Computed values

## BaSnS3 (Pnma)
r2SCAN+rVV10 results
atomic volume: 24.4 Å³/atom

## monoclinic Al3Be2Co (C2/m, No. 12)
r²SCAN results
atomic volume: 11.6 Å³/atom

## tetragonal AuGaPdZn (P4/nmm, No. 129)
GGA-PBE results
atomic volume: 15.7 Å³/atom

## cubic CdCu4In (F-43m, No. 216)
r²SCAN results
atomic volume: 14.5 Å³/atom

## TlCuThSe3 (Cmcm)
r2SCAN+rVV10 results
atomic volume: 26.9 Å³/atom
observed: volume 26.79 Å³/atom (100 K, diffraction)

## hexagonal CsPb3Pd2 (P-6m2, No. 187)
r2SCAN+rVV10 results
atomic volume: 28.4 Å³/atom

## trigonal GeHf2S6 (P-3m1, No. 164)
r2SCAN+rVV10 results
atomic volume: 21.4 Å³/atom

## tetragonal MgSiZr (P4/nmm, No. 129)
r2SCAN+rVV10 results
atomic volume: 18.4 Å³/atom

## tetragonal tin(IV) fluoride (I4_1/amd, No. 141)
r2SCAN+rVV10 results
atomic volume: 11.6 Å³/atom
observed: SnF4 (I4/mmm): volume 13.01 Å³/atom (diffraction)

## tetragonal Cs2F2I2Yb (I4/mmm, No. 139)
r2SCAN+rVV10 results
atomic volume: 31.1 Å³/atom

## orthorhombic BaGePd2 (Pmmn, No. 59)
r²SCAN results
atomic volume: 23.6 Å³/atom

## trigonal LaN5Th3 (P3m1, No. 156)
r²SCAN results
atomic volume: 18.3 Å³/atom